DFT results

* CoSc2O (R-3m): PBEsol V/N 13.2 Å³/atom
* PNO2F6 (C2/m), +1% biaxial strain in the (001) plane: B1WC computed band gap 5.38 eV
* cadmium(II) telluride (CdTe) (P6_422): PBE0 V/N 31.2 Å³/atom [observed: CdTe (F-43m): volume 34.01 Å³/atom (diffraction)]
* Ta2Si2CGe3 (Cmm2): PET-MAD-S 1.6 (machine-learned potential) lowest optical phonon frequency at Γ (imaginary shown as negative) 34.47 1/cm